Simulation summary

Task: estimate the DD-r2SCANH with spin-orbit coupling result for MgHfGe3O9 (R-3).
Answer: computed energy band gap 7.15 eV

Task: estimate the HSE06 result for TaNF2 (P-6m2).
Answer: computed min. direct gap 3.39 eV and computed fundamental gap including spin–orbit effects 3.09 eV

Q: What does r2SCAN give for Nb3Ir3Pt2(001) surface (P42/n)?
A: The surface energy per unit area is 2.62 J/m^2.

In the lab, CdSb2O6 (P-31m) shows an optical gap of 3.48 eV (at an unstated temperature, from a diffuse-reflectance Tauc plot, on a powder).
Task: estimate the HSE06 result for CdSb2O6 (P321).
Answer: computed energy band gap 2.93 eV